Calculated properties

Crystal & Space group & System & Method & Result & experimental value \\
\hline
anti-CdI2-type dititanium oxide & - & -4.5% (0001) biaxial strain & GGA-PBE & out-of-plane strain ε$_⊥$ for the (0001) orientation 3.151 % & - \\
Li$_2$MnV$_3$O$_8$ (lithium manganese vanadium oxide) & R-3m, no. 166 & under an applied pressure of 2 GPa & GGA-PBE & cell volume per atom 10.0 Å3/atom & - \\
BiCd$_2$NTe$_6$ & P31m, no. 157 & - & MACE-MPA-0 (machine-learned potential) & C$_{11}$ -2.52 GPa; C$_{12}$ 12.35 GPa; C$_{13}$ 2.19 GPa; C$_{33}$ 5.81 GPa; C$_{44}$ -95.88 GPa & - \\
AuC$_2$N$_2$Na & R-3, no. 148 & under an applied pressure of 5 GPa & GGA-PBEsol & computed direct band gap 0.300 eV & - \\
geikielite (MgTiO3) & R-3 & +2% biaxial strain in the (0001) plane & PBE0 & computed direct band gap 5.824 eV & unstrained MgTiO3 (geikielite, R-3): band gap 3.7 eV \\
Mn$_3$ZnC (manganese zinc carbide) & Pm-3m, no. 221 & without spin polarization & GGA-PBEsol & cell length a 3.728 Å; crystallographic density D$_x$ 7.763 g/cc; average distance from each atom to its closest neighbor 2.018 Å & Mn3ZnC (Pm-3m): a = 3.93 Å (powder) \\
Ag$_5$As (silver arsenide) & R32, no. 155 & +1.6% (0001) biaxial strain & r²SCAN & density of states at the Fermi level 0.171 states/eV per atom & - \\
CrMoO$_6$ (chromium molybdenum oxide) & Pm, no. 6 & - & rVV10 & computed direct band gap 1.405 eV & - \\
Co2PtPd & P4mm & -3.6% biaxial strain in the (110) plane & GGA-PBE & cell volume per atom 13.0 Å3/atom & - \\
NiCu5 & C2/m & - & GGA-PBEsol & computed electronic band gap 0.00 eV & - \\
ordered Rb$_{0.5}$Li$_{0.5}$TaO$_3$ & R32, no. 155 & - & MACE-MPA-0+D3(BJ) (machine-learned potential) & cell volume per atom 12.5 Å3/atom & - \\
MnP-type palladium monogermanide & Pnma, no. 62 & - & optB88-vdW & DOS within ~0.2 eV of E$_F$ 0.291 states/eV per atom & - \\